Computed values

PBEsol run on ε-Cu3Sn (Pmmn), +2.4% biaxial strain in the (001) plane finished: volume = 14.1 Å³ per atom; vs experiment: unstrained Cu3Sn (Pmmn): volume = 14.05 Å³/atom (diffraction)
r²SCAN+rVV10 run on rubidium vanadium chromium oxide (RbVCrO₆) (Imma, no. 74), under 4 GPa pressure finished: volume = 12.5 Å³ per atom
r2SCAN run on IrPt (R-3m), +3% biaxial strain in the (10-10) plane finished: volume = 15.3 Å³ per atom
r2SCAN run on Sn3PbGe4Si4 (Cm), -1% uniaxial strain along [010] finished: volume = 25.7 Å³ per atom
PET-OMat-S (machine-learned potential) run on scandium oxide (Sc₂O₃) (P3̄m1, no. 164) finished: volume = 11.3 Å³ per atom; vs experiment: Sc2O3 (Ia-3): volume = 11.92 Å³/atom (diffraction)
PET-MAD-S 1.6 (machine-learned potential) run on ordered AlP₀.₅Sb₀.₅ (P4/mmm, no. 123) finished: volume = 20.0 Å³ per atom
PBEsol run on scandium aluminum antimonide (ScAlSb₂) (P3m1, no. 156) finished: volume = 32.2 Å³ per atom
CHGNet 0.3.0 (machine-learned potential) run on manganese iron germanide (MnFeGe) (P6₃/mmc, no. 194), under biaxial strain of +1% in the (0001) plane finished: volume = 12.5 Å³ per atom
PBE run on Sc2AgTiN4 (P-6m2), -1.5% biaxial strain in the (0001) plane finished: volume = 13.0 Å³ per atom
PBEsol run on cesium lithium indium chloride (Cs₂LiInCl₆) (Fm3̄m, no. 225), under 1.5 GPa pressure finished: volume = 25.3 Å³ per atom; vs experiment: Cs2LiInCl6 (R-3m) at ambient pressure: volume = 28.02 Å³/atom (diffraction)
LDA run on LaLi (Pm-3m) finished: volume = 26.3 Å³ per atom
PET-OMat-S+D3(BJ) (machine-learned potential) run on manganese oxide (MnO₂) (P4₂nm, no. 102), under biaxial strain of -1% in the (001) plane finished: volume = 9.5 Å³ per atom; vs experiment: unstrained MnO2 (P42/mnm): volume = 9.25 Å³/atom (diffraction)